DFT results

When GaAl2N3 (I-4m2) (+2.4% uniaxial strain along [100]) is calculated with DFT (PBEsol), the calculated minimum vertical band gap is 3.024 eV. In the lab, GaAl2N3 (alloy, P63mc) shows a band gap of 4.87 eV (film, optical transmittance and reflectance).
When Ta2O5 (Cmmm) (+0.8% biaxial strain in the (010) plane) is calculated with TASK, the calculated minimum vertical band gap is 3.760 eV. Measurements on unstrained Ta2O5 (Amm2) find a band gap of 4.0 eV (powder, diffuse reflectance).
We ran r2SCAN+SOC on MgCdSe2 (P-4m2) (-2.4% biaxial strain in the (001) plane) and found that its calculated minimum vertical band gap is 1.913 eV.
We ran DFT (PBEsol) on LaSc2In2N5 (Imm2) and found that its calculated minimum vertical band gap is 0.758 eV.
We ran DD-RSH-CAM+SOC on CdZn5S4Se2 (P3m1) (+2.25% shear strain between [11-20] and [1-100]) and found that its calculated minimum vertical band gap is 2.155 eV.
We ran HSE06 hybrid DFT on MgZrIrGa (F-43m) and found that its calculated minimum vertical band gap is 1.844 eV.
We ran GW (G₀W₀@r2SCAN) on HfPb2GeO8 (Cmm2) (on the lattice of HfSn2GeO8) and found that its calculated minimum vertical band gap is 2.133 eV.
We ran DSH on SrCa2O3 (P-3m1) (at 6 GPa) and found that its calculated minimum vertical band gap is 6.936 eV.
When löllingite (FeAs2) (at 4 GPa) is calculated with r2SCAN meta-GGA, the calculated minimum vertical band gap is 0.702 eV.
When RbIO3 (Pmn21) (on the lattice of CsIO3) is calculated with HSE06 hybrid DFT, the calculated minimum vertical band gap is 4.540 eV. Experimentally, unstrained RbIO3 (R3m) has an optical gap of 4.0 eV (at an unstated temperature).
When Al5AsSb4 (R3m) (+1% uniaxial strain along [1-100]) is calculated with DD-r2SCANH+SOC, the calculated minimum vertical band gap is 1.045 eV.
When CaZn2As2 (P-3m1) is calculated with HSE06 hybrid DFT, the calculated minimum vertical band gap is 1.248 eV.
We ran HSE06 hybrid DFT on InGa2AlSb4 (R3m) and found that its calculated minimum vertical band gap is 0.546 eV.
We ran r2SCAN meta-GGA on Si2CGe (I-42d) (-1.5% biaxial strain in the (001) plane) and found that its calculated minimum vertical band gap is 0.900 eV.
We ran GW (G₀W₀@PBE) on Sr2RuH6 (Fm-3m) and found that its calculated minimum vertical band gap is 3.630 eV.
When rock-salt KF (-0.8% biaxial strain in the (111) plane) is calculated with DD-RSH-CAM, the calculated minimum vertical band gap is 12.52 eV. Experiment gives unstrained KF (Fm-3m) a band gap of 10.8 eV.
We ran PBE0+SOC on Sc2Se3 (Pnma) (+3% biaxial strain in the (001) plane) and found that its calculated minimum vertical band gap is 1.543 eV, its elastic strain energy is 15.72 meV atom⁻¹ and its average in-plane stress (tensile positive) is 3.742 GPa. As measured, unstrained Sc2Se3 (Fddd) has a band gap of 2.13 eV.
When InGaSb2O8 (P-1) is calculated with DFT-LDA, the calculated minimum vertical band gap is 0.663 eV.
When SiGe (Cm) (at 3 GPa) is calculated with LAK, the calculated minimum vertical band gap is 1.526 eV.
When CsSbO2 (C2/c) is calculated with HSE06 hybrid DFT, the calculated minimum vertical band gap is 3.398 eV.
When ScGa2N3 (Imm2) (on the lattice of ScIn2N3) is calculated with DFT-LDA, the calculated minimum vertical band gap is 1.533 eV.
When SrTeF6 (Fm-3m) is calculated with HSE06 hybrid DFT, the calculated minimum vertical band gap is 5.693 eV.
We ran MGGAC on RaCd2P2 (P-3m1) and found that its calculated minimum vertical band gap is 1.479 eV.
We ran vdW-DF2 on Ba4SrTe5 (I4/mmm) and found that its calculated minimum vertical band gap is 1.754 eV.